{"formula": "ZnMnF6", "sg": "P312", "xc": "DD-RSH-CAM", "calculated bandgap [eV]": 7.2}
{"formula": "tetragonal V3B2", "sg": "P4/mbm, No. 127", "case": "biaxially strained by +0.8% in the (001) plane", "xc": "hybrid DFT (HSE06)", "calculated bandgap [eV]": 0.0, "experiment": "unstrained V3B2 (P4/mbm): band gap 0 eV (metallic, no gap)"}
{"formula": "ScTiZr6", "sg": "P-6m2", "xc": "SCAN", "calculated bandgap [eV]": 0.0}
{"formula": "monoclinic Fe2TeSeS2", "sg": "Pm, No. 6", "case": "biaxially strained by +3% in the (100) plane", "xc": "DFT (r2SCAN)", "calculated bandgap [eV]": 0.2}
{"formula": "monoclinic AgAlS2O8", "sg": "C2/m, No. 12", "xc": "r2SCAN0", "calculated bandgap [eV]": 6.6}
{"formula": "rhombohedral arsenic trioxide", "sg": "R3m, No. 160", "xc": "HSE06+D3", "calculated bandgap [eV]": 4.5, "experiment": "As2O3 (phase not stated): band gap 4.0 eV"}
{"formula": "orthorhombic SnPbGe4Si10", "sg": "Amm2, No. 38", "xc": "hybrid DFT (HSE06)", "calculated bandgap [eV]": 1.0}
{"formula": "rhombohedral SnWS4", "sg": "R3m, No. 160", "xc": "r2SCAN+rVV10", "calculated bandgap [eV]": 0.3}
{"formula": "orthorhombic Cu2GaMnSe4", "sg": "Ama2, No. 40", "xc": "PBEsol+DMFT", "remark": "not the ground state", "calculated bandgap [eV]": 0.0}
{"formula": "tetragonal MgHfPtZn", "sg": "P4_2/mmc, No. 131", "case": "biaxially strained by +1.2% in the (001) plane", "xc": "r2SCAN+rVV10", "calculated bandgap [eV]": 0.0}
{"formula": "rhombohedral In2Ga3As2Sb3", "sg": "R3m, No. 160", "case": "biaxially strained by -0.8% in the (0001) plane", "xc": "hybrid DFT (HSE06)", "calculated bandgap [eV]": 0.0}
{"formula": "orthorhombic ZnGaSnBi3", "sg": "Imm2, No. 44", "case": "[001], [100] shear strain component = +4.5%", "xc": "HSEsol", "calculated bandgap [eV]": 0.0}
{"formula": "orthorhombic Sr4Hg3Ga", "sg": "Pmm2, No. 25", "xc": "v2-sregTM", "calculated bandgap [eV]": 0.0}
{"formula": "cubic Pb2FeNbO6", "sg": "Fm-3m, No. 225", "xc": "DFT (r2SCAN)", "remark": "not the ground state", "calculated bandgap [eV]": 1.1, "experiment": "PbFe0.5Nb0.5O3 (perovskite, Cm): band gap 2.55 eV (powder, UV-Vis spectroscopy)"}
{"formula": "Al3AsSb2", "sg": "Cm", "xc": "hybrid DFT (HSE06)", "calculated bandgap [eV]": 0.0}
{"formula": "monoclinic ScSeF", "sg": "C2/m, No. 12", "xc": "SCAN+rVV10", "calculated bandgap [eV]": 2.0}
{"formula": "tetragonal CrPt2Ag", "sg": "P4/mmm, No. 123", "xc": "DFT (PBEsol)", "calculated bandgap [eV]": 0.0}
{"formula": "rhombohedral Mg2ScWO6", "sg": "R3, No. 146", "case": "ordered R3 structure with 12% unlike-atom pairs", "xc": "WC", "calculated bandgap [eV]": 0.0}
{"formula": "NaZrPO5", "sg": "C2/c", "xc": "revTPSS", "calculated bandgap [eV]": 4.3}
{"formula": "rhombohedral CaLa2PbO6", "sg": "R-3, No. 148", "case": "in the unit cell of CaLa2GeO6", "xc": "rSCAN", "calculated bandgap [eV]": 4.4}
{"formula": "MgCd2Te3", "sg": "Cc", "xc": "DFT (LDA)", "calculated bandgap [eV]": 1.1}
{"formula": "cubic palladium(II) selenide", "sg": "Fm-3m, No. 225", "xc": "LDA (VWN)", "calculated bandgap [eV]": 0.0, "experiment": "PdSe (B34, P42/m): band gap 0.2 eV (polycrystal, thermal gap, n-type)"}
{"formula": "cubic NbRu2Li", "sg": "Fm-3m, No. 225", "case": "in the unit cell of NbRu2Zn", "xc": "hybrid DFT (HSE06)", "calculated bandgap [eV]": 0.0}
{"formula": "trigonal HfSi2C3", "sg": "P3m1, No. 156", "xc": "r2SCAN+rVV10", "calculated bandgap [eV]": 0.0}